DFT results

Within DFT (PBEsol), rhombohedral Cu₆Se₆Te (#166) is found to have an enthalpy of formation of 0.07 eV/atom.
FePdPt2 (P4/mmm) (+1.5% uniaxial strain along [110]) was studied in EAM (force field), where its lowest zone-center optical phonon frequency (negative if imaginary) equals 110.0 cm^-1.
Within MACE-MPA-0 (machine-learned potential), rhombohedral Hf₃PtS₇Te (#160) is found to have an enthalpy of formation of -1.08 eV/atom.
Within DFT (r2SCAN), LiPr2O3H (Immm) is found to have an enthalpy of formation of -2.79 eV/atom.
Within DFT (r2SCAN), Ag4Sn2Se3STe2 (P1) is found to have a mean S–neighbor distance (4 nearest neighbors) of 2.499 Å.
tetragonal MnPb₂ (#140) ([110]–[001] shear strain: +3%) was studied in DFT (r2SCAN), where its density of states N(E) averaged over approximately EF ± 0.2 eV equals 0.520 states/eV per atom, its highest spin moment of any atom equals 4.197 Bohr magnetons, its E(ε) − E(0) equals 1.268 meV per atom and its shear component of the stress tensor equals 0.572 GPa.
rock-salt RbH (Fm-3m) was studied in DFT-LDA, where its bulk modulus K equals 15 GPa. As measured, RbH (Fm-3m) has a bulk modulus of 10 GPa (powder, high-pressure X-ray diffraction).
Within hybrid DFT (HSE06), LuPdCuSn (F-43m) (on the lattice of ScPdCuSn) is found to have a lowest zone-center optical phonon frequency (negative if imaginary) of 116.1 cm^-1.
Within r²SCAN+rVV10, Lu2NiZnSi2 (Pmm2) is found to have a V/N of 17.3 Å³/atom.
rhombohedral Cl₆InLi₂Na (#146) (-2.4% (10-10) biaxial strain) was studied in DFT (r2SCAN), where its E(ε) − E(0) equals 4.062 meV per atom and its avg. in-plane stress (+ = tension) equals -1.253 GPa.
Within DFT (r2SCAN), cubic HfMoTaW (#216) is found to have an elastic modulus C44 of 58.24 GPa, a Hill-averaged Poisson ratio of 0.367, a polycrystalline P-wave velocity of 4.395 km/s, a polycrystalline transverse sound velocity of 2.017 km/s and a Debye temperature (elastic) of 261.1 K.
α-NbPd₃ ([110]–[001] shear strain: +3.6%) was studied in vdW-DF3-opt1, where its density of states N(E) averaged over approximately EF ± 0.2 eV equals 0.481 states/eV per atom, its mean carrier speed at the Fermi energy equals 4.519 10⁵ m/s, its E(ε) − E(0) equals 7.207 meV per atom and its shear component of the stress tensor equals 4.244 GPa.
Within RS-DDH, hexagonal BrHIY (#186) (-1% axial strain in the [0001] direction) is found to have a calculated min. direct gap of 4.777 eV.
Within DFT-LDA, zinc-blende beryllium monoxide is found to have a V/N of 6.6 Å³/atom. As measured, BeO (P63mc) has a volume of 6.90 Å³/atom (diffraction).
rhombohedral BiFe₂NbO₆ (#146) was studied in r²SCAN+rVV10, where its V/N equals 11.9 Å³/atom.
orthorhombic AlTaW (#42) was studied in DFT (r2SCAN), where its V/N equals 16.4 Å³/atom.
Within DFT (r2SCAN), tetragonal Ir₂Nb (#141) is found to have a density of states N(E) averaged over approximately EF ± 0.4 eV of 1.151 states/eV per atom and a max. Γ phonon freq. (computed cell) of 285.1 cm^-1.
tetragonal La₂Mn₂O₃Te₂ (#139) (-1.6% (100) biaxial strain) was studied in hybrid DFT (HSE06), where its unit-cell edge length c equals 20.44 Å, its theoretical density equals 6.461 g/cm^3, its avg. NN distance rNN equals 2.397 Å, its shortest center-to-vertex distance in the La coordination polyhedron equals 2.367 Å, its longest La–neighbour distance in the first coordination sphere equals 2.408 Å and its lattice strain perpendicular to the (100) planes equals 1.205 %.
Mn4Ni4BiSb3 (P-43m) was studied in PBEsol+DMFT, where its calculated bandgap equals 0.00 eV.
Within PET-OMat-S (machine-learned potential), NaBaBi (F-43m) is found to have a lowest zone-center optical phonon frequency (negative if imaginary) of 89.03 cm^-1, an average lattice thermal conductivity at 300 K of 1.238 W m-1 K-1 and a directionally averaged lattice thermal conductivity at 300 K without isotope scattering of 1.239 W m-1 K-1.
Within DFT (PBEsol), thortveitite-type scandium pyrosilicate (+0.5% axial strain in the [001] direction) is found to have a lowest zone-center optical phonon frequency (negative if imaginary) of 136.9 cm^-1, a one-third of the trace of the high-frequency dielectric tensor of 3.596 and a directionally averaged long-wavelength refractive index of 1.896. As measured, unstrained Sc2Si2O7 (C2/m) has a refractive index of 1.754 (at 589 nm, least principal value).
tetragonal CsH₂I₄K (#97) was studied in CHGNet 0.3.0 (machine-learned potential) (remark: without LO-TO splitting), where its ω_max(Γ) equals 786 cm^-1.
Cu2PbTe3 (Imm2) was studied in DFT (r2SCAN), where its density of states N(E) averaged over approximately EF ± 0.2 eV equals 0.534 states/eV per atom.
orthorhombic AgBr₄H₂Rb (#23) was studied in HSE06+BSE, where its EB of the lowest-lying direct exciton equals 0.748 eV, its spectral position of the lowest-energy bright exciton equals 3.711 eV and its refractive index at λ = 589 nm from the Bethe–Salpeter equation equals 1.998.
rhombohedral diiron triselenide (#167) was studied in DFT (PBEsol), where its V/N equals 15.5 Å³/atom.
Within DFT-LDA, Ba2PdCuAl6 (R-3m) (remark: doubtful: it includes the strain energy of another functional's geometry) is found to have an enthalpy of formation of -0.36 eV/atom.
Within HISS, rhombohedral BiMn₂O₆Y (#146) (in the unit cell of Mg₂YBiO₆) is found to have a calculated bandgap of 2.37 eV.
rhombohedral Ga₃InO₈Zn₂ (#166) was studied in MACE-MPA-0 (machine-learned potential) (remark: without LO-TO splitting), where its ω_max(Γ) equals 618 cm^-1.
Within DFT (r2SCAN), tetragonal AgAuZr₂ (#139) (remark: doubtful) is found to have a directionally averaged bare plasma frequency of 6.452 eV, an ωp (basal plane) of 6.689 eV, a direction-averaged ρλ of 6.967 10⁻¹⁶ Ω m² and a basal-plane ρλ of 6.279 10⁻¹⁶ Ω m².
tetragonal CdMg₂O₄Zn (#115) (under 4 GPa pressure) was studied in GW (G0W0 from r²SCAN), where its calculated min. direct gap equals 3.350 eV.
Within DFT (r2SCAN), rhombohedral AsGa₄Sb₃ (#160) (remark: without LO-TO splitting) is found to have an ω_max(Γ) of 251 cm^-1.
Within DFT (PBEsol), hexagonal hafnium diboride (remark: without LO-TO splitting) is found to have an ω_max(Γ) of 821 cm^-1.